Computed values

* m-zirconia, Pt-for-Zr substitution (Pt<sub>Zr</sub>), 1 out of 8: SOGGA calculated maximum gap around the Fermi energy 2.160 eV, calculated HOMO-LUMO energy gap ΔE<sub>HL</sub> 2.160 eV; vs measured: undoped ZrO2 (P21/c): band gap = 5.5 eV
* NbRhAs<sub>2</sub> (#62), Co-for-Rh substitution (Co<sub>Rh</sub>), 1 out of 8: r2SCAN+rVV10 electronic DOS in a window of about ±0.4 eV centered on the Fermi energy 0.481 states/eV per atom
* V5Al4 (I4/mmm): DFT (LDA) electronic DOS in a window of about ±0.2 eV centered on the Fermi energy 0.590 states/eV per atom
* Au<sub>4</sub>Si, (110)-cut slab, about 8 Å thick, with cadmium in place of the outermost gold: MS-PBEl WF 3.60 eV